DFT results

GaAs (gallium arsenide) (P6₃/mmc) | PBEsol (remark: without LO-TO splitting) | highest Γ-point phonon frequency 158 cm^-1; vs lab value: GaAs (F-43m): highest zone-centre phonon 268.2 cm⁻¹ (far-infrared ellipsometry)